crystal & space group & system & method & volume [Å³/atom] & observed \\
\hline
rhombohedral yttrium monoaluminate & R32, no. 155 & +1.2% uniaxial strain along [1-100] & DFT (PBEsol) & 11.4 & unstrained YAlO3 (P63/mmc): volume = 12.34 Å³/atom (diffraction) \\
A15 PbV$_3$ & - & +0.8% uniaxial strain along [111] & DFT (PBE) & 15.8 & unstrained PbV3 (Pm-3n): volume = 15.04 Å³/atom (diffraction) \\
monoclinic ordered Ge$_{1.5}$Si$_{1.5}$N$_4$ & C2, no. 5 & -1.2% uniaxial strain along [001] & DFT-LDA & 10.2 & - \\
monoclinic Al$_3$As$_2$P & Cc, no. 9 & - & GFN1-xTB (tight binding) & 21.5 & - \\